First-principles data

compound; symmetry; case; theory; remark; result; experiment
Ag2MgSiTe4; I-42m; (001) surface; r²SCAN; -; ionization potential 5.1 eV; -
c-boron monoarsenide(331) surface; -; -; r²SCAN; may be polar; surface energy 1.9 J/m²; -
CsAuTe(001) surface; Pmma; -; r2SCAN+rVV10; -; ionization potential 3.6 eV; -
CuAuInGaSe₄; I4̄; -; HSE06+D3; -; volume 24 Å3/atom; -
PdAl₃; P2₁/m; -; r²SCAN; -; "rms Fermi velocity 7.89 10⁵ m/s; a-axis plasma frequency 6.70 eV; ħω_p,b 4.77 eV; plasma frequency ωp along c 4.29 eV"; -
SrZn₃Ga; I4mm; -; GGA-PBEsol; -; "shear modulus 29 GPa; elastic modulus 76 GPa"; -
ordered CuIn₀.₅Al₀.₅Se₂; I4̄; -; r2SCAN+rVV10; -; "shear modulus 26 GPa; elastic modulus 70 GPa"; -
SrGe₄O₉; C2; -; r²SCAN; -; volume 13 Å3/atom; SrGe4O9 (P321): volume 12.60 Å³/atom (293 K, diffraction)
NiGa2O4; Imma; (001) surface; r2SCAN+U; may be polar; surface energy 1.9 J/m²; -
CsSrBr3; Pnma; -; r2SCAN+rVV10; -; calculated energy gap 5.3 eV; -
Ta₄AlC₃; P6₃/mmc; -; r²SCAN; -; "surface energy of the most stable facet and termination in the C-rich limit 2.17 J/m²; work function of the most stable termination of the lowest-energy surface in the C-rich limit 3.79 eV"; -
Dy₂MnSbO₇; Imma; -; r2SCAN+U; -; "density ρ 7.63 g/cc; energy relative to competing phases 9 meV atom⁻¹"; -
Zn2SnSiN4; Pmn21; -; r2SCAN+rVV10; -; "shear modulus 92 GPa; elastic modulus 236 GPa"; -
B1 lead sulphide; -; -; r²SCAN; -; calculated energy gap 0.7 eV; band gap 0.41 eV (bulk)
Mg₄RhAg₃; P4/mmm; -; r2SCAN+rVV10; -; net magnetization 0.0 Bohr magnetons per atom; -
Ta₄GeB(001) surface; P4/nbm; -; r²SCAN; on (001), nearest to Ta; "DFT-r2SCAN reaction barrier for H₂O dissociation from the adsorbed molecular precursor 0.06 eV; DFT-r2SCAN transition-state energy for bond cleavage in H₂O -0.673 eV"; -